When HfW3C2 [P63/mmc] (-2% biaxial strain in the (0001) plane) is calculated with WC, the volume is 13 Å3/atom.
When LaScO₃ [P3m1] is calculated with DFT-PBEsol, the heat of formation is -3.4 eV atom⁻¹.
When Zn₄Te₃S [Cc] (P1 order with 42% unlike pairs) is calculated with PW91, the longitudinal wave speed cL in a polycrystal is 3.872 km s⁻¹, the transverse acoustic velocity vT in polycrystalline form is 2.044 km s⁻¹ and the Debye temperature from elastic constants is 225.1 K.
We ran DFT-PBEsol on NaPbI₃ [Pm3̄m] and found that its volume is 48 Å3/atom.
We ran PBE+D3(BJ) on VMo₃S₆Se₂ [Pm] and found that its ρ is 5.419 g/cm3, its ⟨dNN⟩ is 2.393 angstrom, its a-axis lattice constant is 5.509 angstrom, its cell length b is 3.180 angstrom, its lattice parameter c is 12.05 angstrom and its cell angle beta (conventional cell) is 90.34 degrees.
When LiPt₇ [Fm3̄m] (+1.6% uniaxial strain along [110]) is calculated with DFT-PBE, the D(E) averaged from about 0.2 eV below to about 0.2 eV above EF is 1.163 states/eV per atom, the E_strain is 2.446 meV atom⁻¹ and the uniaxial tensile stress (negative in compression) is 3.130 GPa.
When Pt₅Ge₂Si₃ [P4/mmm] is calculated with DFT-r2SCAN, the D(E) averaged from about 0.2 eV below to about 0.2 eV above EF is 0.343 states/eV per atom.
When BaAl2ZrO6 [P4/mmm] is calculated with PET-OMat-S (machine-learned potential), the elastic modulus C44 is 131.6 GPa, the Poisson's ratio from the Hill-averaged bulk and shear moduli is 0.242, the longitudinal wave speed cL in a polycrystal is 7.602 km s⁻¹, the transverse acoustic velocity vT in polycrystalline form is 4.433 km s⁻¹ and the Debye temperature from elastic constants is 662.6 K.
When Cd₃AlGaSnO₈ [Cm] (-1% biaxial strain in the (010) plane) is calculated with PET-OMAD-S+D3(BJ) (machine-learned potential), the E_strain is 1.772 meV atom⁻¹ and the mean in-plane stress (negative in compression) is -2.280 GPa.
When a sheet of MoSSe (+1% biaxial strain in its plane) is calculated with DFT-PBE (remark: doubtful), the electron affinity χ is 4.6 eV.
As measured, Cu2TlTe2 (I4/mmm) at ambient pressure has c = 15.21 Å (single crystal, single-crystal X-ray diffraction). We ran DFT-PBE on Cu2TlTe2 [I4/mmm] (at 3 GPa) and found that its a-axis lattice constant is 3.931 angstrom, its lattice parameter c is 15.21 angstrom, its ρ is 8.292 g/cm3, its ⟨dNN⟩ is 2.787 angstrom, its distance from thallium to the closest atom in its first coordination shell is 3.468 angstrom and its maximum first-shell Tl–neighbour separation r_max is 4.279 angstrom.
When ScHg₂SbO₆ [Fm3̄m] (on the lattice of ScCd2SbO6) is calculated with DFT-PBEsol (remark: doubtful), the D(E) averaged from about 0.2 eV below to about 0.2 eV above EF is 0.193 states/eV per atom.
We ran PW91 on Nb₃V₃As₂ [R32] (remark: doubtful) and found that its D(E) averaged from about 0.2 eV below to about 0.2 eV above EF is 0.561 states/eV per atom.
Measurements on Ag (Fm-3m) find a volume of 17.05 Å³/atom (293 K, diffraction). We ran DFT-r2SCAN on Ag [Im-3m] and found that its volume is 17 Å3/atom.
When ZnGa₄ [P4/nbm] is calculated with DFT-PBEsol, the ρ is 6.490 g/cm3, the ⟨dNN⟩ is 2.619 angstrom, the a-axis lattice constant is 5.517 angstrom, the lattice parameter c is 5.787 angstrom and the avg. NN distance at the Zn site (8 neighbors) is 2.619 angstrom.
We ran DFT-PBEsol on CoPt₂NiAl₄ [Pm] and found that its D(E) averaged from about 0.2 eV below to about 0.2 eV above EF is 0.304 states/eV per atom.
Experimentally, HfSiO4 (hafnon, I41/amd) has a density of 6.97 g/cm³ (calculated from X-ray cell, synthetic). We ran DFT-r2SCAN on HfSiO₄ [P6̄m2] and found that its ρ is 3.267 g/cm3, its ⟨dNN⟩ is 1.694 angstrom, its a-axis lattice constant is 5.809 angstrom, its lattice parameter c is 9.411 angstrom and its avg. NN distance at the Hf site (4 neighbors) is 1.933 angstrom.
When GeC [R-3m] is calculated with GFN1-xTB (tight binding), the arithmetic mean of the Voigt and Reuss shear moduli is 93.36 GPa, the Young's modulus (Voigt–Reuss–Hill average) is 230.9 GPa, the elastic modulus C11 is 282.8 GPa, the elastic modulus C12 is 76.25 GPa and the elastic modulus C13 is 61.49 GPa.
As measured, MgZnO2 (alloy, P63mc) has a band gap of 4.5 eV (film). We ran GW (G0W0@PBE) on MgZnO₂ [P4/mmm] (-4.5% uniaxial strain along [100], other dimensions held) and found that its computed Eg^dir is 4.908 eV.
Experimentally, unstrained AlSb (F-43m) has an electron mass of 0.3 m_e (mean value). We ran DFT-PBE on zincblende AlSb (+2.4% biaxial strain in the (111) plane, other dimensions held) (remark: doubtful) and found that its average electron effective mass is 0.06 m₀.
We ran PBE+D3(BJ) on WZrS₄ [P6̄m2] (-1.5% biaxial strain in the (0001) plane) and found that its volume is 19 Å3/atom.
We ran DFT-PBEsol on ScPb₂SbS₆ [Fm3̄m] and found that its volume is 23 Å3/atom.
When wurtzite MgS [P6₃mc] is calculated with PET-OMAD-S (machine-learned potential), the arithmetic mean of the Voigt and Reuss shear moduli is 15.78 GPa, the Young's modulus (Voigt–Reuss–Hill average) is 43.24 GPa, the elastic modulus C11 is 78.79 GPa, the elastic modulus C12 is 47.64 GPa, the elastic modulus C13 is 44.48 GPa and the elastic modulus C33 is 70.21 GPa.
When RuNi2Ga [Fm-3m] is calculated with PBE+rVV10L, the net spin moment is 0.3 μB per atom.